DFT results

## ordered CoGe<sub>0.25</sub>Si<sub>0.75</sub> (space group R3), external pressure of 16 GPa
DFT-LDA results
theoretical VBM–CBM gap: 0.00 eV

## Ni<sub>3</sub>N (space group P6<sub>3</sub>22), (0001)-plane biaxial strain: -2%
PET-OMat-S (machine-learned potential) results
volume: 9.7 Å³/atom

## BaSrHf2O6 (barium strontium hafnium oxide) (space group Amm2)
MACE-MPA-0 (machine-learned potential) results
heat of formation: -3.53 eV per atom

## GaAl<sub>6</sub>P<sub>7</sub> (space group Cm)
GGA-PBEsol results
directional harmonic mean hole mass ⟨1/m<sub>h</sub>*⟩⁻¹: 0.324 m_e

## ordered Ta<sub>0.5</sub>Nb<sub>0.5</sub>N (space group P2/m)
GGA-PBE results
remark: doubtful: it includes the strain energy of another functional's geometry
heat of formation: -0.92 eV per atom

## Ca<sub>2</sub>AuAgSb<sub>4</sub> (space group P-4m2), lattice fixed to that of La<sub>2</sub>AuAgSb<sub>4</sub>
r²SCAN results
N(E) within ~0.2 eV of E<sub>F</sub>: 0.557 states/eV per atom

## HfNb<sub>3</sub>Si<sub>3</sub>Ge (space group Pm), -0.5% uniaxial deformation along [010]
GGA-PBE results
N(E) within ~0.2 eV of E<sub>F</sub>: 0.572 states/eV per atom
elastic strain energy: 0.188 meV/atom
tension-positive uniaxial stress: -0.748 GPa

## L12 Ni<sub>3</sub>Ge (space group Pm-3m), external pressure of 4 GPa
GGA-PBEsol results
volume: 10.8 Å³/atom

## Mg<sub>2</sub>SnSiN<sub>4</sub> (space group I-4)
PET-OMat-S (machine-learned potential) results
volume: 12.5 Å³/atom

## ordered Ge<sub>0.125</sub>Si<sub>0.875</sub> (space group P-43m), (001)-plane biaxial strain: -3.6%
GGA-PBEsol results
remark: without LO-TO splitting
ω<sub>max</sub>(Γ): 516 cm-1

## tetragonal Pt<sub>2</sub>Si, +1.2% uniaxial deformation along [100]
CHGNet 0.3.0 (machine-learned potential) results
remark: without LO-TO splitting
ω<sub>max</sub>(Γ): 212 cm-1

## W<sub>2</sub>GeSiTe<sub>8</sub> (space group Pmmm)
GGA-PBE results
volume: 29.2 Å³/atom

## Na<sub>2</sub>CsS<sub>3</sub> (space group Amm2)
PET-MAD-S 1.6 (machine-learned potential) results
heat of formation: -1.00 eV per atom

## SrPSe<sub>3</sub> (space group P2<sub>1</sub>/c), (001)-plane biaxial strain: +0.75%
GGA-PBE results
volume: 28.0 Å³/atom
measured: unstrained SrPSe3 (P21/c): volume = 26.68 Å³/atom (diffraction)

## Si5GeN8 (space group Pm)
GFN1-xTB (tight binding) results
volume: 11.6 Å³/atom

## WZrC<sub>2</sub> (space group R-3m)
GGA-PBEsol results
N(E) within ~0.2 eV of E<sub>F</sub>: 0.283 states/eV per atom
mean Fermi speed: 6.063 10⁵ m/s

## RbKTiCl6 (space group F-43m), +1% uniaxial strain along [001]
GGA-PBEsol results
density ρ: 2.705 g/cm³
nearest-neighbor distance averaged over all atoms: 2.585 Å
min. Ti–1NN distance: 2.334 Å
longest Ti bond length in the first coordination shell: 2.340 Å
average transverse strain: -0.313 %

## HfPtTe4 (space group P2/m), at 4 GPa
LAK results
theoretical VBM–CBM gap: 0.00 eV

## In<sub>2</sub>Ga<sub>5</sub>As<sub>7</sub> (space group Cm), Cm-ordered, unlike-pair fraction 33%
MS2 results
remark: doubtful: it includes the strain energy of another functional's geometry
E − E(Cm order, 48% unlike pairs): 1.688 meV/atom

## B2 RbI
GW (G₀W₀@LDA) results
theoretical min. direct gap: 5.464 eV
measured: RbI (rocksalt, Fm-3m): band gap = 6.1 eV

## FeMg3S8 (space group R-3)
MACE-MPA-0 (machine-learned potential) results
G<sub>VRH</sub>: 41.61 GPa
isotropic Young's modulus in the Voigt–Reuss–Hill (VRH) scheme: 104.1 GPa
elastic stiffness c11: 125.6 GPa
elastic stiffness c12: 42.18 GPa
elastic stiffness c13: 42.20 GPa
elastic stiffness c33: 121.5 GPa

## HfZrO4 (space group P21/m), +2.4% biaxial strain in the (010) plane
PBEsol0 results
theoretical VBM–CBM gap: 6.55 eV

## HfS2 (space group P42/nmc)
CHGNet 0.3.0+D3(BJ) (machine-learned potential) results
volume: 19.7 Å³/atom

## MgSb2O6 (space group Cmmm)
MACE-MPA-0 (machine-learned potential) results
remark: without LO-TO splitting
ω<sub>max</sub>(Γ): 757 cm-1